First-principles data

[DFT-r2SCAN] PdP2 (space group C2/c), (001) plane strained biaxially by +1.5%: volume = 17.1 Å³/atom
[DFT (LDA)] Nb2S3Se, nanosheet (remark: doubtful): work function Φ = 6.06 eV
[SCAN] ScGaAlInO6 (space group R3), +1.5% axial strain along [0001] at fixed cross-section: calculated minimum direct band gap = 3.873 eV
[SCAN] Au3TaS2Te2 (space group Cmm2), (010) plane strained biaxially by -0.8%: volume = 26.8 Å³/atom
[rSCAN] Bi2WO6 (space group Cmce) (remark: doubtful): hole eff. mass (directional harmonic avg.) = 1.920 m_0
[SevenNet-l3i5 (machine-learned potential)] TiMo (space group Cmmm), +1% uniaxial strain along [010]: lowest optical phonon frequency at Γ (imaginary shown as negative) = 106.1 cm-1
[PET-OMAD-S (machine-learned potential)] MgTiO3 (space group P4mm), at 15 GPa: volume = 10.6 Å³/atom [expt.: MgTiO3 (R-3) at ambient pressure: volume = 10.25 Å³/atom (diffraction)]
[DFT-r2SCAN] Ag2PbO2 (space group C2/c), (001) plane strained biaxially by -4.5%: volume = 16.9 Å³/atom [expt.: unstrained Ag2PbO2 (C2/c): volume = 17.34 Å³/atom (diffraction)]
[RPBE] corundum-type In2O3 (space group R-3c): modulus of rigidity (Hill average) = 55.04 GPa, VRH Young's modulus = 145.0 GPa, elastic constant C11 = 230.8 GPa, elastic constant C12 = 116.0 GPa, elastic constant C13 = 84.82 GPa [expt.: In2O3 (phase not stated): Young's modulus = 160.03 GPa (film, 298 K, crystallised by plasma bombardment at -800 V bias, on glass, 30 nm indentation depth, nanoindentation)]
[DFT-PBE] Hf4PdCd (space group C2/m), -2% uniaxial strain along [010]: d_max from Cd to its first coordination shell = 3.249 Å, strain averaged over the two transverse directions = 0.672 %
[DFT-HSE06] KSbO3 (space group Fd-3m): calculated minimum direct band gap = 3.355 eV
[DFT-r2SCAN] HfTi2SiO8 (space group Pm), +3% axial strain along [010] at fixed cross-section: nearest-neighbor distance averaged over all atoms = 1.907 Å, shortest Si–neighbor distance in the first coordination shell = 1.740 Å, d_max from Si to its first coordination shell = 1.941 Å